DFT-LDA predicts that a nanosheet of MnOF [Pnma] (1 layer thick) has a density of states within about 0.2 eV of the Fermi level of 0.256 states/eV per atom, a spin polarisation near the Fermi level of 100 % and a largest spin moment on one atom of 3.931 μB.
rev-vdW-DF2 gives a nanosheet of B3P2N [Cmcm] (2-layer-thick film) a mean distance to the nearest neighbour of 1.595 Å, a height between the outermost atoms of 3.471 Å and a mean spacing of the layers of 3.454 Å.
r²SCAN predicts that the (110) face of γ-magnesium silver antimonide (4.6 Å thick film) (remark: doubtful: it includes the strain energy of another functional's geometry) has a surface energy of 0.6 J/m2.
GGA-PBE gives the (100) surface of MoAs2 [C2/m] (4.0 Å film) a density of states within about 0.2 eV of the Fermi level of 0.657 states/eV per atom.
rev-vdW-DF2 predicts that a sheet of Ge2SeTe [P21/m] (2 layers) has a mean distance to the nearest neighbour of 2.683 Å.
PBE0@PBE predicts that the (110) surface of GeSiO4 [C2221] (14.9 Å film) has a calculated band gap of 7.0 eV.
SevenNet-0 (machine-learned potential) gives a neutral Nb vacancy (site 2 of 2) in Ta2Nb3N5 [P-6m2] (40-atom cell, from the pure elements) a defect formation energy of 1.7 eV.
HSE gives the (010) face of magnesium germanium phosphide [Pna21] (8.2 Å thick film) an electron affinity of 3.8 eV.
PW91 gives a neutral Nb-site vacancy in B-niobium pentoxide (in the oxygen-rich limit, using a cell of 28 atoms) (remark: doubtful: it includes the strain energy of another functional's geometry) a defect formation energy of 6.8 eV.
GGA-PBE predicts that the (010) face of Zn6SSe5 [Cm] (12.1 Å thick film) has a calculated smallest direct gap of 1.736 eV.
GGA-PBEsol gives Bi on the Mo site (site 2 of 2) in δ3-molybdenum mononitride (1 in every 16 substituted) a lattice constant a of 5.749 Å, a lattice constant c of 5.707 Å, a mean distance from the doped site to its 6 nearest neighbours of 2.392 Å and a change in volume per atom of 3.862 %.
PBE+D4 gives the (100) face of CsAg3S2 [C2/m] (21.9 Å thick film) an ionization energy of 4.0 eV.
GGA-PBEsol gives the (100) face of CsAuO [Cmcm] (11.6 Å thick film) an electron affinity of 1.6 eV.
GGA-PBEsol predicts that the (11-20) face of CdZn4S4Se [R3m] (5.9 Å thick film) has an electron affinity of 3.7 eV.
GGA-PBEsol predicts that Cd on the Al site in GaAlN2 [R3m] (1 in every 7 substituted) has a lattice constant a of 3.176 Å, a lattice constant c of 15.45 Å, a mean distance from the doped site to its 4 nearest neighbours of 2.183 Å and a change in volume per atom of 3.056 %.
As measured, ZrSi2 (Cmcm) has a work function of 3.95 eV. GGA-PBEsol predicts that the (110) surface of ZrSi2 [Fddd] (11.0 Å film) has a work function of 3.5 eV.
In experiments on Mg0.5Zn0.5O (alloy), the band gap is 4.5 eV (film, metastable solid solution). GGA-PBEsol predicts that MgZnO2 [Cm] has a calculated widest gap near the Fermi level of 1.891 eV and a calculated gap between filled and empty levels of 1.891 eV.
As measured, NbNO (P21/c) has an optical gap of 2.1 eV (at an unstated temperature, on a film). GGA-PBE predicts that baddeleyite-type NbNO [P21/c] has a calculated smallest direct gap of 1.778 eV.
GGA-PBEsol gives the (001) face of RhCu2 [I4/mmm] (21.8 Å thick film) a surface energy of 2.2 J/m2.
SevenNet-0 (machine-learned potential) gives a neutral Zn vacancy (site 2 of 5) in MgZn5O6 [Cm] (36-atom cell, from the pure elements) a defect formation energy of 5.2 eV.
GGA-PBE predicts that Ga5Sb4Bi [R3m] (remark: without LO-TO splitting) has a top optical phonon of 210 cm-1.
r²SCAN predicts that the (100) face of Zr3Ta2C5 [R-3m] (5.6 Å thick film) (remark: doubtful: it includes the strain energy of another functional's geometry) has a surface energy of 4.2 J/m2.
As measured, SiO2 (phase not stated) has a band gap of 8.8 eV (approximate value). HSE06@PBE predicts that silica [R32] has a calculated band gap of 7.4 eV.
PBE+D3(BJ) gives Sn3GeS4Se4 [P3m1] a volume of 23 Å³/atom.
DFT-LDA gives Tl6SeI5 [Imm2] (far pair) (remark: doubtful) a net spin moment of the cell of 0.000 μB and a largest spin moment on one atom of 0.000 μB.
rev-vdW-DF2 gives the (010) face of HZO [Pc] (15.7 Å thick film) a calculated band gap of 3.7 eV.
GGA-PBE predicts that a (100) film of PtPd (about 9 Å thick ({111} on the underlying cubic axes), with Co for the outermost Pd) has a density of states within about 0.2 eV of the Fermi level of 1.517 states/eV per atom, a spin polarisation near the Fermi level of -60.62 % and a largest spin moment on one atom of 2.153 μB.
r²SCAN gives the (11-20) face of wurtzite SiGe [P63mc] (hydrogen-terminated film, 9.9 Å thick) a distance between the film's outermost nuclei other than H of 7.752 Å and a shortest distance between two atoms other than H of 2.382 Å.
GGA-PBEsol gives gold monosulfide [P63mc] an energy of formation of 0.2 eV/atom.
rev-vdW-DF2 gives a nanosheet of 1T-platinum diselenide (1 layer thick) an ionization energy of 5.8 eV.
GGA-PBE predicts that a neutral Hf-site vacancy (next to 4 N) in Hf4CN2 [Cmme] (cell size N_atoms = 28) has a density of states within about 0.4 eV of the Fermi level of 0.385 states/eV per atom.
GGA-PBE gives Zn on the Li site (site 1 of 2) in Li2TaNbO6 [R3] (1 in every 8 substituted) (remark: doubtful) a net spin moment of the cell of 0.223 μB and a largest spin moment on one atom of 0.065 μB.